Simulation summary

Q: What does PBEsol give for monoclinic K$_4$SnSiO$_6$ (P2$_1$/m)?
A: The E$_{form}$ is -1.97 eV/atom.

Task: estimate the PBE result for a (10$\bar{1}$0) slab of trigonal Ca$_2$PbF$_6$ (P$\bar{3}$m1) (3.5 Å film).
Answer: mean nearest-neighbour (NN) spacing 2.252 Å, slab thickness between the outermost nuclei 2.665 Å and smallest interatomic separation 2.150 Å

Q: What does r2SCAN give for Sn₃SSeTe (P3m1, trigonal)?
A: The unit-cell parameter a is 4.275 Å, the lattice parameter c is 10.80 Å, the crystal density is 5.779 g/cm^3, the mean nearest-neighbour (NN) spacing is 2.900 Å and the smallest interatomic separation is 2.799 Å.

Q: What does BLYP give for a (100) slab of rutile IrO$_2$ (4.5 Å film)?
A: The electron work function is 5.70 eV.

Task: estimate the PBE result for a (010) slab of monoclinic NbW$_2$Mo$_2$ (Cm) (4.5 Å film).
Answer: electron work function 4.42 eV

Q: What does r2SCAN give for orthorhombic K$_2$AgNbS$_4$ (Fddd)?
A: The cell volume per atom is 27.9 Å³/atom.
Experiment gives it a volume of 27.62 Å³/atom (diffraction).

Q: What does PBE give for the (001) surface of marcasite FeTe2 (Pnnm) (3.9 Å film) (remark: doubtful)?
A: The mean nearest-neighbour (NN) spacing is 2.412 Å, the slab thickness between the outermost nuclei is 2.577 Å and the smallest interatomic separation is 2.412 Å.

Q: What does PBE give for CoNi3Ge2Si2 (Pm)?
A: The DOS within ~0.4 eV of E$_F$ is 0.338 states/eV per atom.

Task: estimate the PBE result for monoclinic ScAlN$_2$ (C2/m).
Answer: average high-frequency dielectric constant 8.071 and zero-frequency electronic refractive index (directional average) 2.841

Task: estimate the PBE result for the (101) surface of Cu2TlTe2 (I4/mmm) (3.9 Å film).
Answer: DOS within ~0.2 eV of E$_F$ 0.288 states/eV per atom

Task: estimate the PBEsol result for a (11$\bar{2}$0) slab of rhombohedral In$_2$CTe (R3m) (5.9 Å film).
Answer: mean nearest-neighbour (NN) spacing 2.325 Å, slab thickness between the outermost nuclei 4.730 Å and smallest interatomic separation 2.113 Å

Q: What does PBE give for cubic MgO (F$\bar{4}$3m)?
A: The average high-frequency dielectric constant is 3.030.
As measured, MgO (Fm-3m) has an electronic permittivity of 2.95 (square of refractive index).